Simulation summary

CaAu₅ intermetallic (P6/mmm) by DFT (PBEsol) → atomic volume 20 Å3/atom
Ti2N2IBr (Pmmn) by r2SCAN+D4 → atomic volume 20 Å3/atom
potassium bismuth oxide K₃BiO₄ (P2/c) by r2SCAN meta-GGA → atomic volume 17 Å3/atom; vs measured: K3BiO4 (P-1): volume = 18.71 Å³/atom (diffraction)
Th₂(CN₂)N₂ (Cmce) by r2SCAN meta-GGA → atomic volume 15 Å3/atom
O3-NaRhO2 (R-3m) by r2SCAN meta-GGA → atomic volume 11 Å3/atom; vs measured: volume = 10.75 Å³/atom (diffraction)
TiTaAl₆ intermetallic (P4/mmm) by r2SCAN meta-GGA → atomic volume 16 Å3/atom
Li2CaC6P (R3m) by r2SCAN+rVV10 → atomic volume 12 Å3/atom
B₃PS₂ (R3m) by HSE06 hybrid DFT → atomic volume 14 Å3/atom
calcium iron silver arsenide CaFeAgAs₂ (P2₁/c) by r2SCAN meta-GGA → atomic volume 21 Å3/atom
K2NiS2 (Ibam) by r2SCAN+rVV10 → atomic volume 25 Å3/atom
PtInSn intermetallic (F-43m) by r2SCAN meta-GGA → atomic volume 22 Å3/atom
ScHfIr2 (Fm-3m) by r2SCAN meta-GGA → atomic volume 17 Å3/atom